* ReSTe in P-3m1: r2SCAN (remark: doubtful: it includes the strain energy of another functional's geometry) formation enthalpy -0.01 eV atom⁻¹
* ordered Ba0.5Sr0.5O in R-3m: PBE calculated band gap 2.55 eV
* Ge2Si5C5 in Cm: MACE-MPA-0 (machine-learned potential) (remark: doubtful: it relaxed to a cell whose proportions differ from the given one's by over 8%) lowest zone-center optical phonon frequency (negative if imaginary) 97.94 cm⁻¹
* Fe5Pt3Ni4 in Pm: MACE-MPA-0 (machine-learned potential) formation enthalpy -0.13 eV atom⁻¹
* Al3Ta3N8 in P-6: SevenNet-l3i5 (machine-learned potential) lowest zone-center optical phonon frequency (negative if imaginary) 50.96 cm⁻¹
* Lu2GaScO6 in P-6m2: PET-OMAD-S (machine-learned potential) mean atomic volume 12.6 Å3/atom
* ordered Si0.5Ge0.5 in Pmma, [010], [100] shear strain component = +3.6%: PBE lowest zone-center optical phonon frequency (negative if imaginary) 98.96 cm⁻¹
* WMoNi3Al7 in P312: MACE-MPA-0 (machine-learned potential) VRH shear modulus G 55.43 GPa, modulus of elasticity (Hill average) 146.2 GPa, elastic stiffness constant C11 180.7 GPa, elastic stiffness constant C12 107.1 GPa, elastic stiffness constant C13 92.80 GPa, elastic stiffness constant C33 281.6 GPa
* HfZr2NbO8 in Pmm2: PET-OMat-S (machine-learned potential) VRH shear modulus G 43.15 GPa, modulus of elasticity (Hill average) 119.2 GPa
* Lu2GaYO6 in P-6m2: LDA calculated minimum direct band gap 3.176 eV
* Mg2ZnCu3 in R-3m: PBE mean atomic volume 15.2 Å3/atom
* InBSb2 in P-4m2, uniaxial strain ∥ [001]: +3%: r2SCAN (remark: doubtful) DOS near E_F (about ±0.2 eV) 0.099 states/eV per atom
* Na2MgSe2 in Ibam: PET-OMat-S+D3(BJ) (machine-learned potential) mean atomic volume 24.4 Å3/atom
* Ta5C2N3 in R-3m: optB86b-vdW (remark: doubtful) DOS near E_F (about ±0.2 eV) 0.359 states/eV per atom
* Al2SeS, sheet, -1% biaxial strain in its plane: PBEsol direction-averaged hole mass m_h (harmonic mean) 2.493 m₀
* TaNb4N5 in R-3m: PBEsol formation enthalpy -1.19 eV atom⁻¹
* CaBi2SnO6 in R-3: PBE VRH shear modulus G 43.71 GPa, modulus of elasticity (Hill average) 108.6 GPa, elastic stiffness constant C11 143.4 GPa, elastic stiffness constant C12 58.93 GPa, elastic stiffness constant C13 27.47 GPa
* InGa5P5As in P3m1, -1% uniaxial strain along [0001]: GFN1-xTB (tight binding) E(ε) − E(0) 0.827 meV per atom, uniaxial stress (+ tensile, − compressive) -1.088 GPa
* TaPtS4 in C2/m: rev-vdW-DF2 DOS near E_F (about ±0.2 eV) 0.548 states/eV per atom
* GaIn2PAs2 in I-4m2: PBE mean atomic volume 26.6 Å3/atom
* YLuTa2O8 in P2, -1.2% biaxial strain parallel to (010): SCAN CBM effective mass 1.80 m₀
* TiMoH in Amm2: r2SCAN DOS near E_F (about ±0.2 eV) 0.638 states/eV per atom, avg. Fermi velocity v_F 4.244 10⁵ m/s
* GdPtHgAg in F-43m: r2SCAN (remark: doubtful: it includes the strain energy of another functional's geometry) formation enthalpy -0.52 eV atom⁻¹
* RbLuSe2 in R-3m: PBEsol mean atomic volume 28.9 Å3/atom; vs expt.: volume = 29.06 Å³/atom (153 K, diffraction)
* Al2GeSiO7 in Cm, -1.5% biaxial strain parallel to (001): rigid-ion Morse (force field) mean atomic volume 10.1 Å3/atom
* α-magnesium sulfate: PBE0@PBE calculated minimum direct band gap 8.776 eV
* PrRh3C2 in P6/mmm: PBE calculated density 10.06 g cm⁻³, ⟨d_NN⟩ 2.352 Å, a-axis length 5.378 Å, lattice constant c 3.120 Å, ⟨d⟩ from the Rh site to its 4 NNs 2.201 Å
* ordered Cs0.5Rb0.5Os2O6 in I-4m2, -3% biaxial strain parallel to (001): PBEsol calculated band gap 0.00 eV
* GeSi6C7 in R3m: MACE-MPA-0 (machine-learned potential) mean atomic volume 10.8 Å3/atom
* WNi2Al in Fm-3m: r2SCAN DOS near E_F (about ±0.2 eV) 0.594 states/eV per atom
* Ca2TiSnO6 in P4/mmm: PBE formation enthalpy -2.53 eV atom⁻¹
* Mn2Ni4ZnSi in R-3m: optB88-vdW net magnetic moment μ 0.97 μB per atom